With r2SCAN+rVV10, we obtain for HfCu$_2$Te$_3$ [C2/m, monoclinic] a bulk modulus of 53 GPa.
With r2SCAN+rVV10, we obtain for V$_5$SbO$_{15}$ [P4/n, tetragonal] a bulk modulus of 53 GPa.
With r²SCAN, we obtain for Rb$_2$W$_3$O$_{12}$Se [P6$_3$, hexagonal] a bulk modulus of 54 GPa.
Calculations on TiHfLa$_2$O$_4$N$_2$ [P2$_1$, monoclinic] with r²SCAN yield a bulk modulus of 184 GPa.
With r²SCAN, we obtain for NbTbO$_4$ [C2/c, monoclinic] a bulk modulus of 152 GPa.
Calculations on Rh$_2$TeO$_6$ [Pnnm, orthorhombic] with r²SCAN yield a bulk modulus of 210 GPa.
Calculations on Hg$_3$CuPd$_5$ [Cmmm, orthorhombic] with r²SCAN yield a bulk modulus of 141 GPa.
With r²SCAN, we obtain for Zr$_3$InN$_4$ [Pm-3m, cubic] a bulk modulus of 228 GPa.
Calculations on Hf$_5$N$_2$ [C2/c, monoclinic] with r²SCAN yield a bulk modulus of 174 GPa.
With r²SCAN, we obtain for Ti$_4$GeB$_4$N [R3m, rhombohedral] a bulk modulus of 220 GPa.
Calculations on BeMg$_3$Se$_4$ [I-42m, tetragonal] with r2SCAN+rVV10 yield a bulk modulus of 57 GPa.
With r²SCAN, we obtain for TlCa$_3$N [Pm-3m, cubic] a bulk modulus of 53 GPa.
With r2SCAN+rVV10, we obtain for In$_5$As$_3$Se$_3$ [Pmm2, orthorhombic] a bulk modulus of 39 GPa.
Calculations on wurtzite FeN [P63mc] with PBEsol yield a bulk modulus of 286 GPa. Experimentally, FeN (P63/mmc) has a bulk modulus of 185 GPa (single crystal, single-crystal synchrotron XRD in a diamond anvil cell).
Calculations on Ca2CrNbO6 [P21/c] with r2SCAN+U yield a bulk modulus of 182 GPa.
With r²SCAN, we obtain for SrNiSi3 [I4mm] a bulk modulus of 97 GPa.
Calculations on Ba$_3$Si$_4$P$_6$ [P2$_1$/m, monoclinic] with r2SCAN+rVV10 yield a bulk modulus of 58 GPa.
Calculations on PtPd$_2$K$_3$Cs$_3$C$_6$ [C2, monoclinic] with r²SCAN yield a bulk modulus of 36 GPa.
Calculations on BaRu3Ge2 [P6/mmm] with r²SCAN yield a bulk modulus of 143 GPa.
Calculations on Al$_4$Na$_4$Si$_{19}$ [I-43m, cubic] with r²SCAN yield a bulk modulus of 75 GPa.
Calculations on Be$_5$Ti$_4$Si$_3$ [Pm, monoclinic] with r²SCAN yield a bulk modulus of 146 GPa.
Calculations on Al$_3$In$_4$P$_7$ [Imm2, orthorhombic] with r²SCAN yield a bulk modulus of 77 GPa.
With r2SCAN+D4, we obtain for ZnS [Pnma, orthorhombic] a bulk modulus of 37 GPa. Experiment gives ZnS (sphalerite, F-43m) a bulk modulus of 75.2 GPa.
With r²SCAN, we obtain for NbNaO$_2$ [P-6m2, hexagonal] a bulk modulus of 162 GPa.